With hybrid DFT (HSE06), we obtain for TlTa7O19 (P-6c2) a calculated minimum vertical gap between the valence and conduction bands of 2.46 eV.
With hybrid DFT (HSE06), we obtain for AgAlO2 (Pna21) a calculated minimum vertical gap between the valence and conduction bands of 2.66 eV and a bandgap calculated with spin–orbit coupling (SOC) of 2.35 eV. Experimentally, it has an optical gap of 2.95 eV (at an unstated temperature, on a powder).
With hybrid DFT (HSE06), we obtain for ZnNiBr4 (Cmcm) a calculated minimum vertical gap between the valence and conduction bands of 3.07 eV and a bandgap calculated with spin–orbit coupling (SOC) of 2.94 eV.
With hybrid DFT (HSE06), we obtain for Cs2ZnO2 (I4/mmm) a calculated minimum vertical gap between the valence and conduction bands of 3.57 eV.
Calculations on Hg2HfSe2 (P-3m1) with r²SCAN+rVV10 yield a calculated minimum vertical gap between the valence and conduction bands of 0.65 eV.
With DFT (r2SCAN), we obtain for PbBi2S4 (R-3m) a calculated minimum vertical gap between the valence and conduction bands of 1.29 eV.
Calculations on B4O3N2 (Cm) with hybrid DFT (HSE06) yield a calculated minimum vertical gap between the valence and conduction bands of 5.53 eV.
With hybrid DFT (HSE06), we obtain for N-Nb2O5 a calculated minimum vertical gap between the valence and conduction bands of 3.47 eV and a bandgap calculated with spin–orbit coupling (SOC) of 3.03 eV. In experiments on Nb2O5 (orthorhombic, Pbam), the band gap is 3.5 eV. In experiments on Nb2O5 (phase not stated), the band gap is 3.49 eV.